Computed values

Formula	Symmetry	System	Functional	Remark	Highest zone-center phonon [cm-1]	experiment
Al5C3N	P63mc	+1% biaxial strain in the (0001) plane	r2SCAN	without LO-TO splitting	894	unstrained Al5C3N (P63mc): highest zone-centre phonon 855 cm⁻¹ (powder, Raman backscattering)
CdCs2Na2P2	No. 166	-	PBEsol	without LO-TO splitting	355	-
Hf2N2S	No. 139	-	PBEsol	without LO-TO splitting	658	-
CuSb3Zr2	No. 115	-	r2SCAN	without LO-TO splitting	206	-
Zn3Ir	I4/mmm	on the lattice of Zn3Al	PBEsol	without LO-TO splitting	173	-
CdPb3S2Se2	No. 160	ε_[11-20] = -1.5%, uniaxial	PBEsol	without LO-TO splitting	231	-
TaAg2Cu3	P4mm	-	PBEsol	without LO-TO splitting	228	-
AlBaCu2S4	No. 121	-	PBEsol	without LO-TO splitting	447	-
BiBrCdS2	No. 12	-	PBEsol	without LO-TO splitting	303	-
Ga2NSb	Pmc21	+2.4% uniaxial strain along [100], other dimensions held	r2SCAN	without LO-TO splitting	557	-
1T-NbSe2	-	ε_[1-100] = +0.75%, uniaxial	HSE06+D3(BJ)	without LO-TO splitting	334	-
ScRuCo2C	P4/mmm	+2% biaxial strain in the (001) plane	r2SCAN	without LO-TO splitting	606	-
AlTa2	No. 139	-	PBEsol	without LO-TO splitting	309	-
Fr4Na4SeTe3	No. 107	-	PET-MAD-S 1.6 (machine-learned potential)	without LO-TO splitting	186	-
PdPtS8Sn2	No. 2	+1.2% biaxial strain parallel to (100)	PET-MAD-S 1.6+D3(BJ) (machine-learned potential)	without LO-TO splitting	337	-
AlGePt5	No. 123	-	PBEsol	without LO-TO splitting	253	-